## sodium lanthanum beryllium nitride (NaLaBe$_4$N$_4$) (space group I4/mcm)
r2SCAN+rVV10 results
mass per unit volume: 3.76 g cm⁻³
decomposition energy (negative if stable): -8 meV atom⁻¹
cohesive energy E$_c$: 5.20 eV atom⁻¹

## manganese nickel beryllium telluride (MnNi$_6$BeTe) (space group Amm2)
r2SCAN+rVV10 results
V/N: 12.7 Å³/atom

## Mn$_2$O(SO$_4$) (space group I4$_1$/amd)
a study of an altermagnet's splitting in HSE06 (with r2SCAN+U+rVV10's k-mesh correction) results
remark: from a coarse k-mesh
mean AM spin splitting at the HSE06 level: 0.063 eV

## potassium niobium tungsten oxide (KNbWO$_6$) (space group Cm)
r2SCAN results
magnetization M: 0.00 μ_B/atom

## Ca3PtI4 (space group P-3m1)
rev-vdW-DF2 results
formation energy per atom: -1.39 eV atom⁻¹

## KFe3TiO7 (space group P312)
r2SCAN+U results
magnetization M: 0.00 μ_B/atom

## ZrH$_4$Si$_2$O$_4$ (space group P-4m2)
r2SCAN+D4 results
magnetization M: 0.00 μ_B/atom

## Ta4Mo7B8 (space group Immm)
PBE results
magnetization M: 0.00 μ_B/atom

## sodium nickel ruthenium oxide (NaNiRuO$_4$) (space group P-1)
r2SCAN results
remark: the magnetic order is undecided
maximum magnetic moment on an individual atom: 1.41 μ_B
μ$_{0M}$: 0.00 T
E(lowest non-FM order) − E(FM): -124 meV per magnetic atom

## sodium iron chloride (NaFeCl$_4$) (space group P2$_1$/c)
r2SCAN+U+rVV10 results
maximum magnetic moment on an individual atom: 4.01 μ_B
μ$_{0M}$: 0.00 T
E(lowest non-FM order) − E(FM): -74.9 meV per magnetic atom

## Cs-Ba-Mg-Bi compound Cs$_3$BaMg$_2$Bi$_3$ (space group Pmmn)
r2SCAN+rVV10 results
magnetization M: 0.00 μ_B/atom

## TiPt (space group Pnma)
r2SCAN results
V/N: 16.1 Å³/atom
measured: TiPt (Pm-3m): volume = 16.26 Å³/atom (diffraction)